DFT results

We ran PET-OMAD-S (machine-learned potential) on SnCdSSe in R3m and found that its lowest optical phonon at the zone centre (negative if imaginary) is 74.34 cm⁻¹. We ran PBE0@PBE on Ag3LiS2 in Ibam and found that its calculated smallest direct gap is 3.076 eV. We ran LAK on TiIr3O8 in C2/m (at 2.5 GPa) and found that its calculated band gap is 0.00 eV. When SnGe3Si2N8 in Imm2 (+2% biaxial strain in the (001) plane, other dimensions held) is calculated with HSE06@PBE, the calculated smallest direct gap is 2.999 eV. We ran DFT-r2SCAN on InAlB2N4 in Pm (+2% biaxial strain in the (010) plane) (remark: doubtful) and found that its hole mass (harmonic mean over directions) is 0.532 m_e. We ran PBE+U on GdCo2Ni2B in Cmm2 and found that its energy of formation is -0.35 eV/atom. When Sr2ZrSnO6 in Pmm2 is calculated with rigid-ion Morse (force field) (remark: doubtful; without LO-TO splitting), the top optical phonon is 918 cm-1. In experiments on unstrained LaB6 (Pm-3m), the volume is 10.26 Å³/atom (diffraction). When LaB6 in Pm-3m (-0.75% uniaxial strain along [001]) is calculated with DFT-PBEsol, the volume is 10.0 Å³/atom. We ran PBE+D3(BJ) on Al4TeSeS2 in P3m1 (+3% uniaxial strain along [11-20]) (remark: doubtful: the gap is so narrow that the bands may be inverted) and found that its hole mass (harmonic mean over directions) is 0.303 m_e. We ran DFT-PBE on Ag2Ni3Sn2 in C2/m (-1.5% uniaxial strain along [010]) and found that its longest distance from Ag to its first shell of neighbours is 2.878 Å and its mean transverse strain is 0.554 %. Experiment gives unstrained AlN (wurtzite, P63mc) a band gap of 6.2 eV (298 K). When w-AlN (on the lattice of GaN) is calculated with GW (G₀W₀@PBE), the calculated smallest direct gap is 4.899 eV. We ran DFT-PBEsol on a free-standing 2D crystal of V2GeO2 and found that its lattice constant a is 2.979 Å, its mean distance to the nearest neighbour is 1.914 Å and its height between the outermost atoms is 6.038 Å. When W2RuFe3 in Ama2 (-0.5% biaxial strain in the (010) plane) is calculated with DFT-PBEsol, the density of states within about 0.4 eV of the Fermi level is 1.158 states/eV per atom, the spin polarisation near the Fermi level is 6.13 %, the largest spin moment on one atom is 1.209 μB, the energy relative to the unstrained cell is 1.180 meV/atom and the mean in-plane stress, positive in tension is -2.743 GPa. When a free-standing 2D crystal of BiSbS3 (-0.75% uniaxial strain in its plane, at right angles to a shortest lattice vector) is calculated with HSE06@PBE, the calculated smallest direct gap is 1.683 eV. We ran PET-OMat-S+D3(BJ) (machine-learned potential) on HgCd3S3Se in P3m1 and found that its shear modulus (Hill average) is 15.54 GPa, its Young's modulus (Hill average) is 42.62 GPa, its elastic constant C11 is 76.96 GPa, its elastic constant C12 is 47.72 GPa, its elastic constant C13 is 40.25 GPa and its elastic constant C33 is 87.12 GPa. When BN in P-6m2 (started as WC type) is calculated with DFT-r2SCAN, the density of states within about 0.2 eV of the Fermi level is 0.209 states/eV per atom and the mean Fermi velocity is 9.170 10⁵ m/s. When a free-standing 2D crystal of PbCdBr4 (+0.5% biaxial strain in its plane) is calculated with DFT-HSE06, the calculated band gap is 4.02 eV. When NdTe in Fm-3m is calculated with PBE+U, the calculated band gap is 0.00 eV. When ZrTiN in Pmn2_1 is calculated with PET-OMAD-S (machine-learned potential), the volume is 13.9 Å³/atom. When Sn2SSe3 in P3m1 is calculated with DFT-r2SCAN (remark: doubtful: it includes the strain energy of another functional's geometry), the energy of formation is -0.43 eV/atom. We ran rVV10 on Cd2FeClBr5 in P3m1 and found that its volume is 27.2 Å³/atom. When SnMgO2 in P4mm is calculated with LDA+U, the calculated band gap is 1.47 eV. Experiment gives CuO (tenorite, C2/c) a density of 6.508 g/cm³ (299 K). When CuO in P4/nmm is calculated with rev-vdW-DF2, the density is 5.587 g/cm³, the mean distance to the nearest neighbour is 1.946 Å, the lattice constant a is 3.840 Å, the lattice constant c is 3.207 Å and the mean distance from the Cu site to its 4 nearest neighbours is 1.946 Å. When unstrained NiAs (P63/mmc) is measured, the volume is 14.07 Å³/atom (diffraction). We ran DFT-r2SCAN on nickeline (NiAs) in P63/mmc (-2.4% biaxial strain in the (0001) plane) and found that its volume is 13.8 Å³/atom. When ZrTi3O8 in C222 (+2.4% biaxial strain in the (010) plane) is calculated with DFT-r2SCAN, the energy relative to the unstrained cell is 12.27 meV/atom and the mean in-plane stress, positive in tension is 6.782 GPa. When Ni4GeSi3 in Amm2 is calculated with DFT (LDA), the volume is 11.3 Å³/atom. We ran MACE-MPA-0 (machine-learned potential) on Ta2VN3 in P-6 (remark: without LO-TO splitting) and found that its top optical phonon is 480 cm-1. When ScInN2 in P4/mmm (-1.5% uniaxial strain along [100]) is calculated with DFT-PBEsol, the lowest optical phonon at the zone centre (negative if imaginary) is 151.7 cm⁻¹. When Cs2AgYCl6 in Fm-3m (-2% biaxial strain in the (001) plane) is calculated with DFT (LDA), the volume is 27.4 Å³/atom. We ran DFT-PBEsol on Li4HfCO6 in C2 and found that its mean electron mass is 1.58 m_e. When Zn4S3Se in Pm is calculated with DFT-PBEsol, the calculated smallest direct gap is 1.825 eV. We ran DFT-PBEsol on Cd8S5Se3 in P3m1 and found that its volume is 25.8 Å³/atom.